First-principles data

## Ta-Ir-Al compound TaIr3Al2 in P4/mmm, at a pressure of 5 GPa
TPSS results
electronic density of states near the Fermi level (within about 0.2 eV): 0.261 states/eV per atom

## chalcopyrite silver aluminum disulfide, at a pressure of 2 GPa
r2SCAN meta-GGA results
atomic volume: 20.6 Å^3/atom
expt.: AgAlS2 (I-42d) at ambient pressure: volume 20.80 Å³/atom (diffraction)

## Ge3Cl2Br4 in P-3m1
DFT-LDA results
remark: doubtful
directionally averaged hole effective mass (harmonic mean): 3.910 m_e

## RaCaScSbO6 in F-43m
DFT (PBEsol) results
remark: doubtful
directionally averaged hole effective mass (harmonic mean): 1.206 m_e

## CsVCl6 in C2/m
rev-vdW-DF2 results
remark: doubtful: it includes the strain energy of another functional's geometry
E_form: -1.47 eV/atom

## Mn-Fe-Co compound Mn3FeCo2 in P4/mmm
DFT (PBEsol) results
atomic volume: 10.9 Å^3/atom

## PbCd2S3 in P3m1
HSE06 hybrid DFT results
calculated band gap Eg: 2.01 eV

## C9H5N in P-1, at a pressure of 1.5 GPa
HSE06+D3(BJ) results
remark: doubtful
electron effective mass: 2.19 m_e

## Ga5ScN6 in Pmm2
PET-OMat-S (machine-learned potential) results
E_form: -0.67 eV/atom

## Nd-Rh-Cd compound NdRh2Cd in Pmma
MACE-MPA-0 (machine-learned potential) results
min. optical phonon freq. at Γ (imag. as negative): 40.78 cm^-1

## ordered Mg0.2Cd0.4Hg0.4Te in C2/m, at a pressure of 4 GPa
OFR2 results
electronic density of states near the Fermi level (within about 0.2 eV): 0.416 states/eV per atom

## Sr2PI in R-3m
HSE06 hybrid DFT results
calculated smallest direct gap: 2.471 eV
directionally averaged hole effective mass (harmonic mean): 0.780 m_e
Voigt–Reuss–Hill shear modulus: 18.78 GPa
Young's modulus (Voigt–Reuss–Hill average): 46.64 GPa
elastic constant C11: 62.74 GPa
elastic constant C12: 17.19 GPa

## indium nickel oxide InNi7O12 in Im-3
DFT (PBEsol) results
remark: doubtful
atomic volume: 8.9 Å^3/atom

## Hf3SSeTe4 in P3m1, +0.8% biaxial strain in the (0001) plane
r²SCAN+D3(BJ) results
atomic volume: 28.7 Å^3/atom

## Ti-Nb-Co compound Ti2Nb3Co5 in P4/mmm
PET-OMat-S (machine-learned potential) results
remark: without LO-TO splitting
highest Γ-point phonon frequency: 277 cm^-1

## lead cadmium telluride Pb6CdTe7 in I4/mmm
DFT (PBEsol) results
atomic volume: 32.5 Å^3/atom

## BaWO4 in Cmcm
r2SCAN meta-GGA results
E_form: -2.78 eV/atom
expt.: BaWO4 (I41/a): formation enthalpy -1703 kJ/mol (298 K)

## YScAl4N6 in Pm, +1.2% uniaxial strain along [001]
HSEsol results
calculated smallest direct gap: 2.397 eV

## tungsten silicide WSi in P4/nmm
r²SCAN-L results
electronic density of states near the Fermi level (within about 0.2 eV): 0.252 states/eV per atom
mean carrier speed at the Fermi energy: 4.684 10⁵ m/s

## La-Fe compound LaFe in Cmcm
rSCAN results
electronic density of states near the Fermi level (within about 0.2 eV): 0.982 states/eV per atom
mean carrier speed at the Fermi energy: 3.346 10⁵ m/s
near-EF spin polarization: -24.04 %
maximum local spin moment: 2.468 μB

## TaAg in P4/mmm
HSE12s results
calculated band gap Eg: 0.00 eV

## BiTaO4 (bismuth orthotantalate) in P2/c, at the lattice parameters of InTaO4
HSEsol results
calculated band gap Eg: 3.46 eV
expt.: unstrained BiTaO4 (phase not stated): band gap 2.7 eV

## SrMg2P2O8 in P-3
r2SCAN meta-GGA results
incompressibility: 83 GPa

## YGaO3 in Pm-3m, on the lattice of LaGaO3
DFT (PBEsol) results
electron effective mass: 0.50 m_e